formula	space group	case	theory	calculated band-gap energy [eV]	experiment
Ti2HfBa3O9	Amm2, #38	-	DFT-PBEsol	2.08	-
Mg6S5Se	P3m1	+2% biaxial strain in the (10-10) plane	PBE0@PBE	4.17	-
Tl9Sb2AsS9	P3m1, #156	(11-20) biaxial strain, ε_∥ = +3%, ε_⊥ = 0	revPBE	1.66	-
Sn2Ni2Cu3Ag	Amm2, #38	ε_biax = -3% in the (010) plane	DFT (r2SCAN)	0.00	-
Si7C	P-43m, #215	-	optB88-vdW	0.00	-
AlGaInScO6	R3, #146	-	DFT-PBE	3.17	-
ordered Hf0.5Zr0.5TeSe	-	freestanding sheet, ε_biax = +0.8% in plane	WC	0.00	-
ordered TaWS2.5Te1.5	Cm, #8	-	PBE+D3(BJ)	0.00	-
SnAgNi2	Fm-3m, #225	(111) biaxial strain, ε_∥ = +2.4%, ε_⊥ = 0	DFT-PBEsol	0.00	-
SnSSe	P2/m, #10	uniaxially strained by +1% along [001]	B3PW91	1.74	SnSSe (alloy, P-3m1): band gap = 1.59 eV (nanostructure, diffuse reflectance)
scandium nitride	P63mc, #186	keeping the InN lattice	DFT (r2SCAN)	3.22	unstrained ScN (Fm-3m): band gap = 0.9 eV
ordered ZrS1.5Se0.5	P3m1, #156	-	DFT-PBEsol	0.49	-
GaAgCs2Cl6	Fm-3m, #225	-	hybrid DFT (HSE06)	2.15	-
NbAlLu4O10	Cc, #9	ε_biax = +4.5% in the (001) plane	WC	3.58	-
La2BiF2Cl	P4mm	-	hybrid DFT (HSE06)	0.60	-
Ca3PbO	Pm-3m	on the lattice of Ba3PbO	DFT-PBE	0.00	-
ordered InTe0.5Se0.5	-	freestanding sheet, ε_biax = +2% in plane	SCAN	1.50	-
Al9Pt2	P21/c, #14	ε_biax = +0.75% in the (001) plane	DFT-PBE	0.00	-
antimony	Pm-3m, #221	-	rev-vdW-DF2	0.00	Sb (amorphous): band gap = 0.1 eV
ordered YIn0.5Ga0.5O3	P-6m2, #187	(0001) biaxial strain, ε_∥ = +3%, ε_⊥ = 0	DFT-PBEsol	2.05	-
TaWMoP3	Amm2	-	DFT-PBEsol	0.00	-
ScTaO4	Pnc2	-0.8% uniaxial strain along [001]	HSE06+D3(BJ)	5.23	-
BaSrTi2O6	R3m	-	DFT (r2SCAN)	2.64	Ba0.5Sr0.5TiO3 (alloy, Pm-3m): optical gap = 3.96 eV (film)
silica	P6422, #181	-	DFT (LDA)	6.99	SiO2 (phase not stated): band gap = 9.0 eV (300 K)